First-principles data

Compound & Symmetry & System & Theory & Remark & ΔEf [eV per atom] & experiment \\
\hline
monoclinic K2Fe2Ta4O13 & C2/m, No. 12 & - & PBE+U & - & -2.89 & - \\
trigonal Pt4CoAl3 & P3m1, No. 156 & - & PET-OMat-S (machine-learned potential) & - & -0.55 & - \\
trigonal B3BiAsSb & P3m1, No. 156 & - & PBE & - & 0.48 & - \\
SrSnPCl & R3m & - & PBE & doubtful: it includes the strain energy of another functional's geometry & -1.20 & - \\
rock-salt MgTe & - & starting from the halite prototype & r2SCAN+D3(BJ) & doubtful: it includes the strain energy of another functional's geometry & -1.00 & MgTe (P63mc): formation enthalpy -208 kJ/mol (powder, tabulated experimental enthalpy) \\
cubic GaPt7 & Fm-3m, No. 225 & - & MACE-MPA-0 (machine-learned potential) & - & -0.24 & - \\
monoclinic Pt2SSe3 & C2/m, No. 12 & - & SevenNet-0 (machine-learned potential) & doubtful: it includes the strain energy of another functional's geometry & -0.34 & - \\
orthorhombic GeS & Pnma, No. 62 & - & MACE-MPA-0 (machine-learned potential) & doubtful: it includes the strain energy of another functional's geometry & -0.26 & formation enthalpy -69 kJ/mol, or -0.358 eV/atom (orthorhombic) \\
tetragonal Al4Bi2AsSb & P-42m, No. 111 & - & LDA & - & -0.14 & - \\
hexagonal TaWCo6 & P-6m2, No. 187 & - & rSCAN & doubtful: it includes the strain energy of another functional's geometry & 0.00 & - \\
γ′-AlNi3 & - & - & PBEsol & - & -0.45 & formation enthalpy -37.6 kcal/mol (Cu3Au type) \\
monoclinic VPtS4 & P2/m, No. 10 & - & PBE+D3(BJ) & - & -0.60 & - \\